First-principles data

- CsSrCl3 (Imma): r2SCAN+rVV10 atomic volume 34.8 A^3/atom
- CuCr2Se3Br (No. 46): r²SCAN maximum local magnetic moment 2.98 μB, spontaneous magnetization 0.48 T, energy by which FM order is favored over the best competing order 12 meV per magnetic atom [measured: CuCr2Se3Br (spinel, Fd-3m): saturation moment per atom 0.75 μB]
- TaOCl3 (No. 136): HSE06 calculated direct band gap 4.41 eV
- SbF3 (antimony trifluoride) (No. 40): r2SCAN+D3 total magnetic moment per atom 0.00 μB per atom
- MnCrF4 (C2/m): r²SCAN theoretical density 3.91 g/cm3, energy above the convex hull of competing phases 35 meV per atom, E_coh 4.50 eV/atom
- Ba2YbWO6 (No. 225): r²SCAN maximum local magnetic moment 0.28 μB, spontaneous magnetization 0.00 T
- Lu2YCo6 (No. 166), non-spin-polarized: r²SCAN theoretical density 10.32 g/cm3, E_coh 4.56 eV/atom, density of states at the Fermi level 1.075 per eV per atom
- NbNF2 (No. 99): HSE06 E_form -2.09 eV/atom
- CsMnBr3 (cesium manganese bromide) (No. 194): r2SCAN+rVV10 theoretical density 4.50 g/cm3, energy above the convex hull of competing phases -34 meV per atom, E_coh 3.36 eV/atom [measured: density 4.34 g/cm³ (CsNiCl3 type, X-ray density)]
- PbHfF7 (No. 6): r²SCAN E_form -3.22 eV/atom
- FePd2 (No. 164): r²SCAN maximum local magnetic moment 3.31 μB, spontaneous magnetization 1.04 T, magnitude of the spin polarization at the Fermi level 62 %, energy by which FM order is favored over the best competing order 6 meV per magnetic atom
- TlBa2SbO6 (No. 225): r²SCAN first-stage gravimetric O2 release capacity 2.3 %
- LiY2AlSi2 (No. 189): r²SCAN E_form -0.59 eV/atom
- AgYO2 (No. 166): PBE total magnetic moment per atom 0.00 μB per atom
- Cs2SnI2Cl2 (No. 139): r²SCAN theoretical density 3.90 g/cm3, energy above the convex hull of competing phases -14 meV per atom
- Ba2YTaO6 (barium yttrium tantalate) (No. 225): PBE calculated direct band gap 3.46 eV [measured: band gap 4.6 eV (powder, diffuse reflectance)]
- TlCuS (No. 198): r2SCAN+rVV10 incompressibility 59 GPa
- K2Cd3Sn2 (No. 199), non-spin-polarized: r²SCAN atomic volume 37.3 A^3/atom
- Ag2MgGeS4 (No. 121): r²SCAN atomic volume 22.4 A^3/atom
- MnFe2O4 (manganese ferrite) (No. 74), transition: Curie: PBE+U linear response Weiss constant θ from linear-response J_ij -1072 K, magnon bandwidth from linear-response theory 157 meV, spin stiffness D from linear-response theory 485 meV Å² [measured: MnFe2O4 (spinel, Fd-3m): Curie-Weiss temperature 580 K (polycrystal, magnetic susceptibility)]
- KO3 (potassium ozonide) (No. 140): PBEsol calculated direct band gap 1.03 eV
- CoCrO(AsO4) (No. 15): r²SCAN total magnetic moment per atom 0.00 μB per atom
- KPt2Bi2 (P21/m): r2SCAN+rVV10 atomic volume 25.4 A^3/atom
- GdBeB (No. 194): r²SCAN incompressibility 106 GPa
- LiYCu2As2 (No. 164): r²SCAN theoretical density 6.29 g/cm3, E_coh 4.02 eV/atom, density of states at the Fermi level 0.05 per eV per atom
- Ti2FeCo6Ge3 (No. 71): r²SCAN maximum local magnetic moment 3.09 μB, spontaneous magnetization 0.81 T, magnitude of the spin polarization at the Fermi level 100 %, energy by which FM order is favored over the best competing order 31 meV per magnetic atom
- BaSrOs2O6 (No. 123): r²SCAN theoretical density 9.15 g/cm3, energy above the convex hull of competing phases 110 meV per atom, E_coh 5.62 eV/atom, density of states at the Fermi level 0.18 per eV per atom
- NaLiAl2Se4 (I-4): DD-RSH-CAM with spin-orbit coupling calculated band gap 4.82 eV
- Th2Zr4H13 (Imm2): r²SCAN calculated band gap 0.00 eV
- Ge2W5As2Te10 (No. 156): r2SCAN+rVV10 E_form -0.06 eV/atom
- Co2O3 (cobaltic oxide) (No. 12): r2SCAN+U+rVV10 E_exf 28.8 meV/Å²
- Os3As2P4 (No. 31): HSE06 calculated band gap 1.36 eV